AgNCO [P21/m] was studied in GAM (remark: doubtful: it includes the strain energy of another functional's geometry), where its ΔH_f equals -0.28 eV/atom. Experiment gives it a formation enthalpy of -95.4 kJ/mol, or -0.2472 eV/atom.
Within mBEEF, F substituting for O (F_O) in MnPbTeO6 [P312] (16.7% F substitution) (remark: not the ground state) is found to have a calculated largest spacing between adjacent energy levels near the Fermi level of 1.592 eV and a calculated gap between the highest occupied and lowest unoccupied levels of 1.592 eV.
A two-dimensional structure of WV3Se8 [Cm] (2 monolayers) was studied in r2SCAN+D3(BJ), where its work function Φ equals 5.60 eV.
Within vdW-DF2, a neutral vacancy on the Sr sublattice (V_Sr) in SrPdZnGa2 [I-4m2] (calculated in a cell of 25 atoms) is found to have a mean density of states in a window of roughly ±0.4 eV centred on E_F of 0.462 states/eV per atom.
Within MACE-MPA-0 (machine-learned potential), Zr3CoBi [P21/m] is found to have a shear modulus (VRH average) of 35.95 GPa, an E_VRH of 93.63 GPa, a Poisson's ratio from the Hill-averaged bulk and shear moduli of 0.302, a polycrystalline P-wave velocity of 3.886 km/s, a polycrystalline shear wave velocity of 2.069 km/s and an elastic-constant Debye temperature T_D of 247.8 K.
Within HSE06, the (010) face of Hf6In5Sb [Cmmm] (6.6 Å thick film) is found to have a work function Φ of 4.05 eV.
Cd substituting for Ga in MgGaAlO4 [C2/m] (1 in 6) was studied in r2SCAN+D3(BJ)-ATM (remark: doubtful: it includes the strain energy of another functional's geometry), where its substitutional energy equals 4.71 eV.
HfZrSnSe6 [R3] was studied in r2SCAN+rVV10, where its calculated min. direct gap equals 0.877 eV.
Se substituting for As (Se_As) (8-fold site) in Nb4Rh5As5 [I-4] (substitution level 1/15) was studied in PET-MAD-S 1.6+D3(BJ) (machine-learned potential), where its substitutional energy equals 0.26 eV.
Within SevenNet-0+D3(BJ) (machine-learned potential), a neutral vacancy on the Pt sublattice (V_Pt) in Hf2PtS6 [P-3m1] (supercell size: 36 atoms, reference: pure elements) is found to have an energy of formation of 2.97 eV.
gallium monosulfide [Amm2] was studied in DD-r2SCANH, where its calculated bandgap energy equals 2.68 eV. Experimentally, GaS (beta polytype, hexagonal, P63/mmc) has a band gap of 2.53 eV (300 K, photomodulated reflectance).
The (11-20) surface of NiF3 [R-3] (7.2 Å film) was studied in HSE06 (remark: doubtful: it includes the strain energy of another functional's geometry), where its surface energy per unit area equals 0.27 J/m^2.